Simulation summary

Hg<sub>2</sub>PBr (R3m, rhombohedral), neutral v<sub>Br</sub>, 28-atom cell, from the pure elements
functional: GGA-PBE
E<sub>form</sub>: 2.09 eV

half-Heusler ZnLiAs (F-43m, cubic)
functional: RPBE
directionally averaged hole effective mass (harmonic mean): 0.097 m_e

Zn<sub>2</sub>Cs<sub>2</sub>Cl<sub>3</sub>Br<sub>3</sub> (P-6m2, hexagonal)
functional: PET-OMAD-S (machine-learned potential)
atomic volume: 29.0 Å3/atom

ferroelectric orthorhombic HfO<sub>2</sub>, (100) facet, 10.4 Å film
functional: optB86b-vdW
remark: doubtful: it includes the strain energy of another functional's geometry
surface energy γ: 1.76 J m-2

L12 FeNi<sub>3</sub> (Pm-3m, cubic), neutral H<sub>i</sub>, 32-atom cell
functional: GGA-PBE
electronic DOS in a window of about ±0.4 eV centered on the Fermi energy: 0.858 states/eV per atom
near-E<sub>F</sub> spin polarization: -60.40 %
maximum atom-resolved spin moment: 2.934 μ_B

hcp K, (0001) facet, 7.8 Å film
functional: PBE+D3(BJ)
computed band gap: 0.00 eV
measured: bulk K (Im-3m): band gap = 0 eV (a metal, no gap)

L12 AuCu3 (Pm-3m), (111) surface, 8.6 Å film
functional: revPBE
work function Φ: 4.60 eV

ScIn3Ga2Al2O12 (R3)
functional: PW91
remark: doubtful
directionally averaged hole effective mass (harmonic mean): 3.115 m_e

Na3VO4 (I-42m), (100) surface, 12.5 Å film
functional: GGA-PBEsol
electron affinity χ: 2.91 eV

zinc-blende GaP (F-43m)
functional: PBE0@PBE
computed band gap: 2.98 eV
measured: band gap = 2.2 eV (p-type)

Nb<sub>2</sub>LiNaO<sub>6</sub> (R3, rhombohedral), neutral Li<sub>i</sub>, 40-atom cell
functional: GGA-PBEsol
computed maximum bandgap in the neighbourhood of the Fermi energy: 2.484 eV
computed highest occupied to lowest unoccupied eigenvalue gap: 0.000 eV

ZnTl<sub>2</sub>I<sub>3</sub>Cl (P2<sub>1</sub>, monoclinic)
functional: GGA-PBE
average distance from I to the nearest atom: 2.643 Å
average distance from Cl to the nearest atom: 2.302 Å